Simulation summary

With rev-vdW-DF2, we obtain for columbite titanium dioxide a computed minimum direct energy gap of 2.632 eV. Experiment gives TiO2 (anatase, I41/amd) a smallest direct gap of 3.5 eV.

Calculations on ZnSiPSb (I212121) with ωB97X yield a computed minimum direct energy gap of 5.182 eV.

Calculations on Ag2CdSnS4 (I-42m) (on the lattice of Ag2ZnSnS4) with HSE06 yield a computed minimum direct energy gap of 1.427 eV.

Calculations on Pb4SSe2Te (R3m) (at 1.5 GPa) with HSE06 yield a computed minimum direct energy gap of 0.811 eV.

With vdW-DF2, we obtain for CdPbSSe (C2/m) a computed minimum direct energy gap of 0.900 eV.

Calculations on RhYLi2O4 (P2/m) (on the lattice of Li2ScRhO4) with PBEsol yield a computed minimum direct energy gap of 1.357 eV.

With rMS-RPBEl, we obtain for tetragonal strontium hafnate (I4/mcm) (+1% biaxial strain in the (001) plane) a computed minimum direct energy gap of 4.254 eV. In experiments on SrHfO3 (Pnma), the band gap is 6.1 eV (film, spectroscopic ellipsometry).

Calculations on silicon disulfide (P21/c) with HSE06+D3(BJ) yield a computed minimum direct energy gap of 4.130 eV.

Calculations on strontium metatantalate (C2/m) with HISS yield a computed minimum direct energy gap of 6.619 eV. As measured, SrTa2O6 (orthorhombic, Pnma) has a band gap of 4.4 eV.

With r2SCAN+D3(BJ), we obtain for α-quartz germanium dioxide (-1.5% biaxial strain in the (0001) plane) a computed minimum direct energy gap of 4.309 eV. When unstrained GeO2 (hexagonal, quartz type, P3121) is measured, the band gap is 6.6 eV.

With PBE0-1/3, we obtain for Hf2CsN3 (P-3m1) a computed minimum direct energy gap of 4.150 eV.

Calculations on ordered Al0.5Ga0.5PO4 (Cm) with DD-r2SCANH+SOC yield a computed minimum direct energy gap of 8.550 eV.